LaGdAu2Ge2 (space group P3m1) by r²SCAN → magnetization M 0.0 μ_B/atom
(C2H8N)2(Br2)Br2 (space group Pbam) by revPBE+D3 → theoretical Eg^dir 2.46 eV
ordered inverse spinel magnesium orthostannate (space group P4_122) by G₀W₀@r2SCAN → theoretical Eg,dir − Eg (G0W0, no excitonic effects) 0.09 eV
sodium fluoride (NaF) (space group P6_3/mmc) by HSE → formation energy per atom -2.8 eV/atom; vs expt.: NaF (Fm-3m): formation enthalpy = -571 kJ/mol, or -2.96 eV/atom (298 K)
SrNi5 (space group P6/mmm), u: 5.0 by PBEsol+Gutzwiller with U = 5 eV → m*/m_band (Gutzwiller approximation) 1.11, γ per f.u. (Gutzwiller) 26.8 mJ/(mol K²), Gutzwiller rms local moment √⟨m_z²⟩ at the most magnetic site 1.02 μB
Cs2Tl4Se3 (space group P-1) by r2SCAN+rVV10 → magnetization M 0.0 μ_B/atom
cesium hexachlorotungstate(V) (CsWCl6) (space group C2/c) by r2SCAN+U+rVV10 → V/N 28 A^3/atom; vs expt.: volume = 28.68 Å³/atom (diffraction)
SrRe2P2 (space group I4/mmm), spin-paired calculation by r²SCAN → B0 101 GPa
Ba3NiTa2O9 (space group P-3m1) by r²SCAN → formation energy per atom -3.1 eV/atom
ReNF (space group Pmn2_1), spin-paired calculation by r²SCAN → shear modulus μ 104 GPa, elastic modulus (E) 267 GPa
dichromium tritelluride (Cr2Te3) (space group P-31c) by GGA-PBE → maximum local moment m_max 3.14 μB, volume magnetization μ0M 0.56 T, modulus of the electron spin polarization P(EF) 83 %, FM stabilisation energy against the most favourable competing order 7 meV per magnetic atom; vs expt.: ordered moment = 2.78 μB (for Cr, the largest of three Cr sites, by neutron scattering, on a single crystal), net moment = 0.8 μB/atom (from magnetisation measurements)
Sr2Ga2B2O5(BO3)2 (space group C2) by HSE → theoretical Eg^dir 5.91 eV
Mg2InO2(BO3) (space group Pm) by r²SCAN → shear modulus μ 74 GPa, elastic modulus (E) 191 GPa
GdCuPb (space group P63/mmc) by r²SCAN → magnetization M 0.0 μ_B/atom
K3Bi4As3 (space group P-3) by GGA-PBE → mass per unit volume 4.62 g/cm^3, energy above the lowest-energy combination of other phases 58 meV per atom, energy of cohesion 2.42 eV/atom
rock-salt BaTe (space group Fm-3m) by HSEsol → V/N 42 A^3/atom; vs expt.: volume = 42.62 Å³/atom (diffraction)